crystal & symmetry & system & method & remark & V/N [Å³ per atom] & measured \\
\hline
V₅CN₄ & R3̄m, rhombohedral & - & PET-OMAD-S (machine-learned potential) & - & 8.5 & - \\
Li2TaNbO6 & R3 & +3% biaxial strain in the (0001) plane & PET-OMAD-S (machine-learned potential) & - & 11.6 & - \\
intermetallic Mn₂FeNi₉ & Cmmm, orthorhombic & under biaxial strain of -2% in the (001) plane & DFT (PBEsol) & - & 10.5 & - \\
PbRuSe₄ (lead ruthenium selenide) & Cmmm, orthorhombic & - & DFT (PBE) & - & 26.9 & - \\
TiMoSe₄ (titanium molybdenum selenide) & P6̄m2, hexagonal & - & GFN1-xTB (tight binding) & doubtful: it relaxed to a cell whose proportions differ from the given one's by over 8% & 19.8 & - \\
GaAl2P3 & P-3m1 & - & vdW-DF2 & - & 18.8 & - \\
PbSi₃C₂Ge₂ & R3m, rhombohedral & - & rev-vdW-DF2 & - & 16.6 & - \\
rubidium aluminate & Fd3̄m, cubic & under biaxial strain of +1.5% in the (110) plane & DFT (PBE) & - & 17.1 & unstrained RbAlO2 (Fd-3m): volume 15.47 Å³/atom (diffraction) \\
SnGe₃O₈ & C2/m, monoclinic & - & PET-OMAD-S+D3(BJ) (machine-learned potential) & - & 9.9 & - \\
CdPbZr2S6 & Pmm2 & - & DFT (r2SCAN) & - & 26.7 & - \\
MnAu & Pm-3m & - & PET-OMat-S (machine-learned potential) & - & 16.6 & - \\
Al2Ga3N3As2 & R3m & - & rev-vdW-DF2 & - & 15.8 & - \\
GeSi2 & P3m1 & - & GFN1-xTB (tight binding) & - & 22.7 & - \\
SnSiO4 & F-43m & - & DFT (r2SCAN) & - & 22.2 & - \\
rubidium hexafluorobismuthate & R3̄, rhombohedral & - & DFT (LDA) & - & 15.0 & volume 16.93 Å³/atom (diffraction) \\
LaMnRuSi₂ (lanthanum manganese ruthenium silicide) & I4̄m2, tetragonal & uniaxially strained by -1.5% along [100] & DFT (PBEsol) & - & 17.0 & - \\
AsBNP & P3m1 & - & PBE+D4 & - & 13.7 & - \\
M'-type yttrium tantalate & - & - & vdW-DF & - & 13.0 & volume 12.22 Å³/atom (diffraction) \\
intermetallic MnFeNi₂ & I4̄m2, tetragonal & under biaxial strain of +2.4% in the (001) plane & CHGNet 0.3.0 (machine-learned potential) & not the ground state; doubtful: it relaxed to a cell whose proportions differ from the given one's by over 8% & 11.4 & - \\
intermetallic NbW₄ & C2/m, monoclinic & - & DFT (LDA) & - & 15.7 & - \\
RuIrO4 & P-421m & - & DFT (PBEsol) & - & 10.4 & - \\
vacancy-ordered double perovskite cesium tin(IV) chloride & - & under biaxial strain of +0.75% in the (001) plane & DFT (r2SCAN) & - & 32.0 & unstrained Cs2SnCl6 (Fm-3m): volume 30.78 Å³/atom (diffraction) \\
PtNi₃Ge₂Si₂ & Pm, monoclinic & uniaxially strained by +1% along [010] & DFT (PBEsol) & - & 13.3 & - \\
AgTi₃Se₆ (silver titanium selenide) & P3̄m1, trigonal & - & PBE+D3(BJ) & - & 20.1 & - \\
Zr₂Si₆C₅Ge₃ & P3m1, trigonal & - & rev-vdW-DF2 & - & 14.7 & - \\
In₆SbBi₅ & Pmm2, orthorhombic & - & DFT (PBE) & - & 30.9 & - \\
Cd4Te3Se & P-43m & - & DFT (r2SCAN) & doubtful & 33.6 & - \\
Tl₂Cu₂Cl₃Br₃ & Cm, monoclinic & - & DFT (PBEsol) & - & 24.5 & - \\
YSc₂Al₂N₅ (yttrium scandium aluminum nitride) & R3̄m, rhombohedral & - & DFT (PBEsol) & - & 10.6 & - \\
V2IrNiSi2 & R3m & - & SCAN & - & 14.4 & - \\
tantalum hemicarbide & R3̄m, rhombohedral & - & DFT (PBE) & - & 13.9 & Ta2C (P-3m1): volume 13.77 Å³/atom (293 K, diffraction) \\
Sb3O7F & Cmmm & +1% biaxial strain in the (010) plane & PET-OMat-S (machine-learned potential) & - & 12.6 & - \\